Computed values

| formula | symmetry | system | method | calculated smallest direct gap [eV] | experimental value |
|---|---|---|---|---|---|
| ZrTiO4 | I41md | at 9 GPa | DFT-PBEsol | 2.589 | ZrTiO4 (alloy, Pbcn) at ambient pressure: band gap 3.65 eV (diffuse reflectance at room temperature) |